{"compound": "zinc-blende BeSe", "space_group": "F-43m", "system": "+1.5% uniaxial strain along [111]", "method": "r2SCAN meta-GGA", "mean atomic volume [Å3/atom]": 17.4}
{"compound": "rhombohedral antimony", "space_group": "R-3m", "system": "external pressure of 1 GPa", "measured": "Sb (R-3m) at ambient pressure: volume 29.99 Å³/atom (78 K, diffraction)", "method": "GGA-PBEsol", "mean atomic volume [Å3/atom]": 29.2}
{"compound": "AlGa2N3", "space_group": "I-4m2", "system": "+0.5% (001) biaxial strain", "method": "PET-MAD-S 1.6 (machine-learned potential)", "mean atomic volume [Å3/atom]": 11.1}
{"compound": "zinc-blende boron phosphide", "space_group": "F-43m", "system": "+2.4% (001) biaxial strain", "measured": "unstrained BP (F-43m): volume 11.77 Å³/atom (diffraction)", "method": "PET-OMat-S (machine-learned potential)", "mean atomic volume [Å3/atom]": 12.2}
{"compound": "B20 AlPt", "method": "r2SCAN meta-GGA", "mean atomic volume [Å3/atom]": 14.5}
{"compound": "hcp Ag", "space_group": "P63/mmc", "system": "+3% uniaxial strain along [1-100]", "measured": "unstrained Ag (P63/mmc): volume 17.81 Å³/atom (diffraction)", "method": "SCC-DFTB (tight binding)", "mean atomic volume [Å3/atom]": 19.4}
{"compound": "OsRu2Ti3", "space_group": "P-3m1", "method": "GGA-PBEsol", "mean atomic volume [Å3/atom]": 14.2}
{"compound": "base-centered orthorhombic (BCO) nitinol", "measured": "TiNi (P21/m): volume 13.70 Å³/atom (diffraction)", "method": "r2SCAN meta-GGA", "mean atomic volume [Å3/atom]": 13.5}
{"compound": "lithium fluoride", "system": "+1% (111) biaxial strain", "measured": "unstrained LiF (Fm-3m): volume 8.17 Å³/atom (diffraction)", "method": "SCAN", "mean atomic volume [Å3/atom]": 8.2}
{"compound": "In2IrLi", "space_group": "Fm-3m", "measured": "volume 16.88 Å³/atom (diffraction)", "method": "PET-OMAD-S (machine-learned potential)", "mean atomic volume [Å3/atom]": 16.7}
{"compound": "AlLi2Rh", "space_group": "F-43m", "measured": "volume 13.57 Å³/atom (diffraction)", "method": "rSCAN", "mean atomic volume [Å3/atom]": 13.3}
{"compound": "rock-salt NbC", "space_group": "Fm-3m", "measured": "volume 11.16 Å³/atom (diffraction)", "method": "r2SCAN meta-GGA", "mean atomic volume [Å3/atom]": 11.2}